First-principles data

[PBEsol] orthorhombic nickel germanide: density of states within about 0.4 eV of the Fermi level = 0.341 states/eV per atom
[PBE] orthorhombic indium gallium aluminum antimonide In2GaAlSb4 (No. 25), Al_In^0 center, supercell of 32 atoms: mean outward shift of the defect site's first shell of neighbours = -0.126 Å, largest shift of a host atom = 0.129 Å
[PET-OMat-S (machine-learned potential)] In2AsSb (P-4m2), neutral Sb vacancy, 32-atom cell, from the pure elements: formation energy = 1.81 eV
[r²SCAN] C54 TiSi2 (Fddd), (001) surface, 8.5 Å film (remark: doubtful: it includes the strain energy of another functional's geometry): surface energy = 2.02 J/m2
[r²SCAN] Pt5Ga3 (Cmmm): lattice constant a = 7.499 Å, lattice constant b = 8.019 Å, lattice constant c = 3.964 Å; vs experiment: a = 7.44, b = 8.031, c = 3.948 Å (diffraction, on the paper's own axes)
[r²SCAN] antifluorite Mg2Ge (Fm-3m), (111) surface, 14.7 Å film: surface energy = 0.66 J/m2
[revPBE] trigonal PtSSe (No. 164), 2D sheet, 4-layer-thick film: electron affinity = 4.36 eV
[r²SCAN] hexagonal strontium copper antimonide SrCuSb (No. 194), v_Sb^0 center, supercell size: 24 atoms, reference: pure elements: formation energy = 3.98 eV
[HSE06] orthorhombic magnesium cadmium oxide MgCd3O4(010) surface (No. 38), thickness t = 8.6 Å: electron affinity = 4.22 eV
[r²SCAN] rhombohedral Cd3SSe2 (No. 146): theoretical band gap = 1.19 eV
[PET-MAD-S 1.6 (machine-learned potential)] orthorhombic FeAsCl(010) surface (No. 31), thickness t = 17.2 Å: surface energy = 1.78 J/m2
[r²SCAN] orthorhombic palladium nickel germanide PdNiGe2(100) surface (No. 31), thickness t = 7.0 Å: density of states within about 0.2 eV of the Fermi level = 0.444 states/eV per atom
[HSE06@PBE] CdI2-type hafnium diselenide, 2D sheet, 5-layer-thick film: theoretical smallest direct gap = 2.322 eV; vs experiment: bulk HfSe2 (1T, P-3m1): smallest direct gap = 2.02 eV (reflectivity)
[PET-OMat-S (machine-learned potential)] rhombohedral bismuth iron ruthenium oxide Bi2FeRuO6 (No. 146): elastic Debye temperature = 280.9 K
[r²SCAN] K2MgNiF6 (P4/mmm): volume = 12.7 Å³/atom
[PBE] trigonal lanthanum yttrium lutetium oxide La2Y2Lu2O9 (No. 156), N_O center (next to 3 La and 1 Lu), 1 out of 27: net spin moment of the cell = 1 μB, largest spin moment on one atom = 0.469 μB
[TPSS] ZrFe6Ge6 (P6/mmm): density of states within about 0.4 eV of the Fermi level = 0.819 states/eV per atom, spin polarisation near the Fermi level = -18.52 %, largest spin moment on one atom = 1.806 μB; vs experiment: ordered moment = 1.96 μB (for Fe, 2 K, powder neutron diffraction)
[revPBE] cubic RuCoAl2 intermetallic (No. 225), Zn_Ru center, 1 out of 8 (remark: doubtful: it includes the strain energy of another functional's geometry): substitution energy = 1.00 eV
[PBE] rhombohedral sodium indium fluoride NaInF4 (No. 166): elastic constant C33 = 79.59 GPa, elastic constant C44 = 30.19 GPa, Poisson's ratio (Hill average) = 0.329, longitudinal speed of sound in a polycrystal = 4.558 km/s, transverse speed of sound in a polycrystal = 2.303 km/s, elastic Debye temperature = 323.7 K
[PBEsol] tetragonal ZrSiO (No. 129), v_O^0 center, supercell of 24 atoms: density of states within about 0.4 eV of the Fermi level = 0.238 states/eV per atom
[r²SCAN+rVV10] monoclinic SnGeS2Se2 (No. 6), 2D sheet, layer number N = 1 (remark: doubtful): ionization energy = 6.09 eV
[PET-MAD-S 1.6+D3(BJ) (machine-learned potential)] HfTiN2Cl2 (P21/m): volume = 18.0 Å³/atom
[PBEsol] monoclinic scandium aluminum indium nitride Sc3AlIn2N6 (No. 8): formation energy = -1.12 eV/atom
[PBEsol] trigonal Al2NP(11-20) surface (No. 156), thickness t = 3.5 Å: surface energy = 0.49 J/m2
[rVV10] HfZrN2 (P4/mmm), (110) surface, 4.5 Å film: work function = 3.28 eV
[PBEsol] α-RbC2N3 (remark: doubtful): lattice constant c = 7.601 Å; vs experiment: a = 8.561, b = 6.617, c = 7.651 Å (powder X-ray diffraction, on the paper's own axes)
[r²SCAN+D3(BJ)] β-AuSe (C2/m), neutral Se vacancy, 36-atom cell: density of states within about 0.4 eV of the Fermi level = 0.201 states/eV per atom
[PBEsol] orthorhombic ZrSiC2(010) surface (No. 26), thickness t = 18.7 Å (remark: doubtful: the average over energy may be far from the value at the Fermi level itself, and can even change the other way): density of states within about 0.2 eV of the Fermi level = 0.047 states/eV per atom
[revPBE] B2 ruthenium aluminide(110) surface (No. 221), thickness t = 8.4 Å: work function = 4.57 eV
[PBEsol] TiSSe, neutral Se-on-S antisite in a sheet, 36-atom cell: height between the outermost atoms = 3.164 Å, mean outward shift of the defect site's first shell of neighbours = 0.022 Å, largest shift of a host atom = 0.026 Å
[PBE] orthorhombic perovskite lanthanum scandate(001) surface, thickness t = 8.5 Å: ionization energy = 5.43 eV
[r²SCAN] tetragonal Pb4SiGe (No. 123): density of states within about 0.4 eV of the Fermi level = 0.368 states/eV per atom